compound & space group & case & method & remark & result & experiment \\
\hline
hexagonal Sr$_{5}$Sn$_{3}$ & #193 & wavelength: 633, thickness: 10 & r2SCAN & - & least plasma energy over polarisations 0.47 eV; ratio of the second-greatest to the greatest of the three principal plasma energies 0.47; reflectance at 633 nm 43 %; plasmonic quality −ε1/ε2 at 633 nm 0.00; lightness L* 72; redness a* -5 & - \\
rhombohedral P$_{8}$Te$_{3}$ & #166 & - & r2SCAN+D4 & - & formation energy 0.22 eV per atom & - \\
monoclinic YCuSi$_{2}$ & #12 & - & r2SCAN & - & volume 16.8 Å³ per atom & - \\
Pd3Sn2As & Cmc21 & gap: HSE06, wavelength: 365, period: 100, width: 30, height: 150 & an index that was given by hand & with an index that was given by hand & wire-grid extinction ratio at 365 nm 26.5 dB; wire-grid transmittance at 365 nm 66 %; film's refractive index n at 365 nm 2.77; film's extinction coefficient k at 365 nm 2.00 & - \\
Cu3In2GaS6 & C2 & - & HSE06 & - & computed least direct gap 1.55 eV; density 4.57 g/cm³; energy above competing phases 4 meV/atom & - \\
AgCdAlTe3 & Cc & - & r2SCAN & - & formation energy -0.46 eV per atom & - \\
LiLuTeS & P3m1 & temperature: 300 & HSE06 & - & lattice thermal conductivity in its best direction at 300 K by the Boltzmann equation in HSE06 10.96 W/(m K); mean lattice thermal conductivity with one isotope of each element at 300 K by the Boltzmann equation in HSE06 8.62 W/(m K); share of the heat-carrying phonons' scattering that is by four-phonon collisions at 300 K by the Boltzmann equation in HSE06 14.7 %; free path beyond which half of the heat is carried at 300 K by the Boltzmann equation in HSE06 57.0 nm; lattice thermal conductivity along a at 300 K by the Boltzmann equation in HSE06 10.96 W/(m K); lattice thermal conductivity along b at 300 K by the Boltzmann equation in HSE06 10.96 W/(m K) & - \\
rhombohedral Sn$_{3}$Te$_{4}$ & #166 & temperature: 300 & Boltzmann equation in PET-MAD, on a structure that the potential relaxed and DFT didn't & without scattering by electrons; metallic, and in good metals electrons carry most of the heat; the lattice part leaves out scattering by electrons, so may be too high & mean lattice thermal conductivity at 300 K by the Boltzmann equation in a learned potential 1.74 W/(m K); lattice thermal conductivity in its best direction at 300 K by the Boltzmann equation in a learned potential 2.41 W/(m K); lattice thermal conductivity in its worst direction at 300 K by the Boltzmann equation in a learned potential 0.39 W/(m K); ratio of the best direction's lattice thermal conductivity to the worst's at 300 K by the Boltzmann equation in a learned potential 6.10; mean lattice thermal conductivity with one isotope of each element at 300 K by the Boltzmann equation in a learned potential 1.76 W/(m K); lattice thermal conductivity along a at 300 K by the Boltzmann equation in a learned potential 2.41 W/(m K) & - \\
LiNiNbO4 & P4322 & - & r2SCAN+U & - & shear modulus 59 GPa; Young's modulus 153 GPa & - \\
Na2Bi4O7 & P-1 & - & r2SCAN & - & electronic permittivity by r2SCAN 4.37 & - \\
monoclinic Ba$_{2}$ZnO$_{3}$ & #15 & - & r2SCANh & - & formation energy -2.46 eV per atom & - \\
rhombohedral AlTe & #160 & - & Boltzmann equation in r2SCAN+D4 & - & share of the lattice thermal conductivity that is tunnelling between modes at 300 K by the Boltzmann equation in r2SCAN 0.08 %; mean lattice thermal conductivity in r2SCAN with dispersion forces at 300 K 17.1 W/(m K); mean width of the phonons, as a share of their frequency, at 300 K by the Boltzmann equation in r2SCAN 0.47 %; lattice thermal conductivity in its worst direction at 300 K by the Boltzmann equation in r2SCAN 1.29 W/(m K); ratio of the best direction's lattice thermal conductivity to the worst's at 300 K by the Boltzmann equation in r2SCAN 19.39 & - \\
rhombohedral ZnAlPS & #160 & - & PBEsol & - & volume 19.8 Å³ per atom & - \\
6H-BaFeO$_{3}$ & - & - & r2SCAN & - & volume 12.5 Å³ per atom & BaFeO3 (R3m): volume 13.08 Å³/atom (293 K, diffraction) \\
monoclinic Ca$_{3}$Al$_{2}$As$_{4}$ & #15 & - & r2SCAN & - & lattice thermal conductivity in its best direction at 300 K by the Boltzmann equation in r2SCAN 2.31 W/(m K) & - \\
Cs2AgTaTe4 & Fddd & - & r2SCAN+rVV10 & - & net magnetic moment 0.00 μB per atom & - \\
orthorhombic Ba$_{2}$Lu$_{2}$O$_{5}$ & #46 & - & Boltzmann equation in r2SCAN & - & share of the lattice thermal conductivity that is tunnelling between modes at 300 K by the Boltzmann equation in r2SCAN 14.14 %; ratio of the best direction's lattice thermal conductivity to the worst's at 300 K by the Boltzmann equation in r2SCAN 1.09; lattice thermal conductivity in r2SCAN at 300 K in the worst direction 2.43 W/(m K); mean width of the phonons, as a share of their frequency, at 300 K by the Boltzmann equation in r2SCAN 3.42 %; mean lattice thermal conductivity at 300 K by the Boltzmann equation in r2SCAN 2.54 W/(m K) & - \\
monoclinic ScGaO$_{3}$ & #12 & - & r2SCAN0 & - & formation energy -3.06 eV per atom & - \\
monoclinic AuAsS & #11 & - & r2SCAN+rVV10 & - & shear modulus 18 GPa; Young's modulus 47 GPa & - \\
trigonal Mg$_{2}$ZnO$_{3}$ & #164 & bands: hse06, direction: fastest, kelvin: 300, field: 300, length: 50, screening: 0.1625 & ensemble Monte Carlo (on r2SCAN's valleys corrected by HSE06, with an input set by hand) & with an input chosen by hand & maximum drift velocity of electrons 2.35 10⁷ cm/s; field at which electrons reach 90% of their maximum velocity 390 kV/cm; drift velocity of electrons at 300 kV/cm 1.84 10⁷ cm/s; mean energy of electrons at 300 kV/cm 0.116 eV; mean velocity of electrons over their first 50 nm at 300 kV/cm 1.77 10⁷ cm/s; electron mobility along the field by Monte Carlo 280 cm²/(V s) & - \\
tetragonal PdTeI & #131 & - & r2SCAN+rVV10 & - & density 6.81 g/cm³; energy above competing phases -36 meV/atom; cohesive energy 3.15 eV/atom; states at Fermi level 0.31 per eV per atom & - \\
hexagonal Dy$_{4}$Tl$_{5}$ & #193 & - & r2SCAN+rVV10 & - & formation energy -0.43 eV per atom & - \\
trigonal Mg$_{2}$Al$_{2}$S$_{5}$ & #164 & - & Boltzmann equation in r2SCAN+rVV10 & - & share of the lattice thermal conductivity that is tunnelling between modes at 300 K by the Boltzmann equation in r2SCAN 1.69 %; ratio of the best direction's lattice thermal conductivity to the worst's at 300 K by the Boltzmann equation in r2SCAN 10.52; lattice thermal conductivity in its worst direction at 300 K by the Boltzmann equation in r2SCAN 1.46 W/(m K); mean width of the phonons, as a share of their frequency, at 300 K by the Boltzmann equation in r2SCAN 1.25 %; mean lattice thermal conductivity in r2SCAN (with dispersion forces for layers and chains) at 300 K 10.74 W/(m K) & - \\
cubic MnPt$_{6}$Cu & #225 & - & r2SCAN & - & formation energy -0.31 eV per atom & - \\
tetragonal TaMo$_{2}$B$_{2}$ & #127 & (111) surface plane & r2SCAN & - & work function 4.65 eV & - \\
Ba2Zn2Sb2O & P63/mmc & (11-20) surface & r2SCAN+rVV10 & - & surface energy 0.79 J/m² & - \\
monoclinic Ca$_{2}$Zr$_{3}$O$_{8}$ & #12 & - & r2SCAN & - & lattice thermal conductivity along a at 600 K by the Boltzmann equation in r2SCAN 2.54 W/(m K); lattice thermal conductivity along b at 600 K by the Boltzmann equation in r2SCAN 3.57 W/(m K); lattice thermal conductivity along c at 600 K by the Boltzmann equation in r2SCAN 3.78 W/(m K); free path beyond which half of the heat is carried at 600 K by the Boltzmann equation in r2SCAN 18.8 nm; mean lattice thermal conductivity with one isotope of each element at 600 K by the Boltzmann equation in r2SCAN 3.26 W/(m K); share of the heat-carrying phonons' scattering that is by four-phonon collisions at 600 K by the Boltzmann equation in r2SCAN 7.9 % & - \\
SmAg3Te3 & No. 148 & - & r2SCAN+rVV10 & - & shear modulus 15 GPa; Young's modulus 40 GPa & - \\
hexagonal Hf$_{6}$Sn$_{2}$As & #189 & gap: HSE06, wavelength: 365, period: 100, width: 30, height: 250 & Meep, on r2SCAN & - & wire-grid extinction ratio at 365 nm 48.6 dB; wire-grid transmittance at 365 nm 53 % & - \\
cubic Ta$_{6}$Co$_{16}$Si$_{7}$ & #225 & - & r2SCAN & - & density 10.74 g/cm³; energy above competing phases -30 meV/atom; cohesive energy 5.86 eV/atom; states at Fermi level 0.70 per eV per atom & - \\
spinel Fe$_{2}$GeO$_{4}$ & - & - & r2SCAN+U & - & net magnetic moment 0.00 μB per atom & - \\
HgSnTeO6 & P-31c & - & HSE06 & - & computed band gap 2.09 eV & - \\